{"formula": "In2GaAlSe6", "sg": "Cm", "xc": "DFT (PBEsol)", "atomic volume [Å³ per atom]": 28}
{"formula": "thortveitite-type Mg2As2O7", "sg": "C2/m", "case": "+1.5% biaxial strain in the (010) plane", "xc": "PET-OMat-S (machine-learned potential)", "atomic volume [Å³ per atom]": 13, "experimental value": "unstrained Mg2As2O7 (C2/m): volume = 11.77 Å³/atom (diffraction)"}